Experiment gives AgGaS2 (I-42d) a = 5.763, c = 10.313 Å (chalcopyrite, single crystal, 298 K, single-crystal x-ray diffraction). Within DFT (r2SCAN), chalcopyrite silver gallium disulfide (I-42d, No. 122) (remark: doubtful: two programs disagree under PBEsol) is found to have a cell length c of 10.40 angstrom.
Within DFT (PBEsol), Al2PSb (R3m, No. 160) (remark: without LO-TO splitting) is found to have an ω_max(Γ) of 427 cm^-1.
Within DFT (PBEsol), RbTaSCl4 (C2, No. 5) (-1% biaxial strain in the (010) plane) is found to have a maximum first-shell Cl–neighbour separation r_max of 2.363 angstrom and a (010) out-of-plane strain of 0.857 %.
Measurements on Sr2SnS4 (Ama2) find a volume of 26.61 Å³/atom (diffraction). Sr2SnS4 (P21/m) was studied in DFT (PBEsol), where its volume per atom equals 26 Å³/atom.
Within MACE-MPA-0 (machine-learned potential), YLu3Co4C4 (I-42m) is found to have a bulk elastic modulus of 156 GPa.
Within SevenNet-0 (machine-learned potential), K2Ca2BiAs (P4mm, No. 99) (+1.5% biaxial strain in the (001) plane, other dimensions held) is found to have a strain energy of 2.141 meV per atom and an average in-plane normal stress (+ tensile, − compressive) of 0.598 GPa.
WZrS2Se2 (P3m1) (-0.8% biaxial strain in the (0001) plane) was studied in rVV10, where its frequency of the lowest Γ-point optical mode (negative values denote imaginary frequencies) equals 19.66 cm^-1.
Within DFT (PBEsol), MgLaZnIn2 (I-4m2) is found to have an electron-phonon resistivity at 300 K of 25 μΩ cm.
Sr6AgN (C2/m) was studied in DFT (r2SCAN), where its frequency of the lowest Γ-point optical mode (negative values denote imaginary frequencies) equals 49.08 cm^-1.
Within rVV10, Hf2PtS4Se2 (P3m1, No. 156) is found to have a volume per atom of 23 Å³/atom.
Within DFT (PBEsol), LaY2In (Pmm2) is found to have a D(E) averaged from about 0.2 eV below to about 0.2 eV above EF of 1.404 states/eV per atom, a mean Fermi speed of 2.369 10⁵ m/s, a VRH shear modulus G of 22.49 GPa, a Young's modulus (Voigt–Reuss–Hill average) of 57.73 GPa, a Drude plasma energy ħω_p averaged over directions of 3.285 eV and a ρ × λ (directional average) of 14.30 10⁻¹⁶ Ω m².
Li2CaSiS4 (I-42m, No. 121) was studied in DFT (PBEsol), where its me* equals 0.47 mₑ.
LaNi3Zn2 (Cmmm, No. 65) was studied in DFT (LDA), where its D(E) averaged from about 0.2 eV below to about 0.2 eV above EF equals 0.641 states/eV per atom.
MgPtH4 (Immm, No. 71) was studied in OFR2, where its calculated energy gap equals 0.0 eV.
MgCa4O5 (I4/m) was studied in DFT (r2SCAN), where its enthalpy of formation equals -3.1 eV per atom.
Pd5SnSe2 (I4/mmm) (+3% biaxial strain in the (001) plane, other dimensions held) was studied in GAM, where its D(E) averaged from about 0.2 eV below to about 0.2 eV above EF equals 0.529 states/eV per atom.
Hg3ZnS2Te2 (Pmm2) (+2.4% biaxial strain in the (001) plane) was studied in DFT (r2SCAN) (remark: without LO-TO splitting), where its ω_max(Γ) equals 240 cm^-1.
Within DFT (LDA), Cs2PdH4 (P42/mnm, No. 136) (+3.6% uniaxial strain along [001], other dimensions held) is found to have a calculated energy gap of 2.9 eV.
Within PBEsol+D3, Ba2SrIn2As4 (C2/m, No. 12) (remark: doubtful: it includes the strain energy of another functional's geometry) is found to have an enthalpy of formation of -0.9 eV per atom.
Within r²SCAN+rVV10, Zr3MnO (Pm-3m, No. 221) (-1% uniaxial strain along [110]) is found to have a volume per atom of 17 Å³/atom.
Na2LaBiTeS3 (Pm, No. 6) (-0.5% uniaxial strain along [001]) was studied in DFT (PBEsol), where its volume per atom equals 26 Å³/atom.
Within RPA@r²SCAN, SrHN (I4mm, No. 107) is found to have an enthalpy of formation of -0.7 eV per atom.
Within mBEEF, famatinite (Cu3SbS4) (-1% uniaxial strain along [100]) is found to have a D(E) averaged from about 0.2 eV below to about 0.2 eV above EF of 0.153 states/eV per atom.
HfNi4Cu (F-43m) (on the lattice of TaNi4Cu) was studied in hybrid DFT (HSE06), where its calculated energy gap equals 0.0 eV.
CaF2-type iron disilicide (+1.2% biaxial strain in the (001) plane) was studied in DFT (PBEsol), where its frequency of the lowest Γ-point optical mode (negative values denote imaginary frequencies) equals 299.9 cm^-1.
Experiment gives GeTe (Fm-3m) a volume of 27.16 Å³/atom (diffraction). Within DFT (PBEsol), cubic germanium(II) telluride is found to have a volume per atom of 26 Å³/atom.
Gd3AlC (Pm-3m) (-3.6% biaxial strain in the (001) plane) was studied in HSEsol, where its calculated energy gap equals 0.0 eV.
Within SG4, K3H2F (Immm) (at 1.5 GPa) is found to have an εs of 7.
RhAuCuZn (Pmmm, No. 47) was studied in DFT (PBEsol), where its bulk elastic modulus equals 184 GPa.
CaMgLaAg (P4mm, No. 99) was studied in WC, where its D(E) averaged from about 0.2 eV below to about 0.2 eV above EF equals 0.862 states/eV per atom.
yttrium platinum borocarbide (YPt2B2C) (I4/mmm, No. 139) was studied in DFT (PBEsol), where its bulk elastic modulus equals 222 GPa.
Within DFT (PBEsol), TaRhNi2 (P4/mmm, No. 123) is found to have a volume per atom of 13 Å³/atom.